Simulation summary

Compound & Symmetry & Case & lab value & Functional & Remark & Result \\
\hline
tetragonal La2MnO4 & I4/mmm & - & - & DFT (LDA) & - & total magnetic moment per atom 0.54 Bohr magnetons per atom \\
monoclinic Nb3W2 & C2/m & on the lattice of V3W2 & - & BEEF-vdW & - & density of electronic states g(E) within roughly 0.2 eV on either side of the Fermi level 0.508 states/eV per atom \\
tetragonal Rb2CdSnTe4 & I-42m & - & - & PET-OMAD-S+D3(BJ) (machine-learned potential) & - & elastic constant C44 15.03 GPa; ν_VRH 0.239; speed of sound (longitudinal, polycrystalline) 2.785 km s⁻¹; shear sound speed (polycrystalline) 1.631 km s⁻¹; Debye temperature from elastic wave velocities 169.3 K \\
Cu4Al3Sn3 & P3m1 & - & - & MACE-MPA-0 (machine-learned potential) & - & V/N 18.5 Å³ per atom \\
orthorhombic Ru2AgCu3 & Amm2 & - & - & DFT-PBEsol & - & minimum optical phonon frequency ω_min at the Γ point (imaginary modes negative) 62.77 cm⁻¹ \\
tetragonal MoRu5Si4 & P4/mmm & - & - & DFT-HSE06 & without LO-TO splitting & top zone-centre optical mode 480 cm⁻¹ \\
NiAs-type aluminium phosphide & - & -2.25% biaxial strain in the (11-20) plane, other dimensions held & - & GFN1-xTB (tight binding) & - & strain energy E_s 11.56 meV per atom; mean in-plane stress σ_∥ (positive = tensile) -5.013 GPa \\
keatite (SiO2) & P43212 & -4.5% uniaxial strain along [110] & - & DFT-r2SCAN & - & harmonic mean of the directional hole effective masses 2.666 m₀ \\
orthorhombic Sr2CdSb2 & Cmc2_1 & - & - & DFT-r2SCAN & - & calculated smallest valence-to-conduction band gap at the same k-point 1.041 eV \\
BiVSe4 & C2/m & on the lattice of BiTaSe4 & - & rev-vdW-DF2 & - & average nearest-neighbor distance 2.585 Å; ⟨d⟩ from the V site to its 6 NNs 2.544 Å \\
Co4Sn & R-3m & - & - & PET-OMat-S (machine-learned potential) & - & G_Hill 33.87 GPa; Young's modulus E in the Hill approximation 93.82 GPa; elastic constant C11 159.8 GPa; elastic constant C12 114.2 GPa; elastic constant C13 114.9 GPa; elastic constant C33 236.7 GPa \\
tetragonal CaTiN2 & I4_1/amd & - & CaTiN2 (Pmmn): volume 13.41 Å³/atom (293 K, diffraction) & HSE12s & - & V/N 11.5 Å³ per atom \\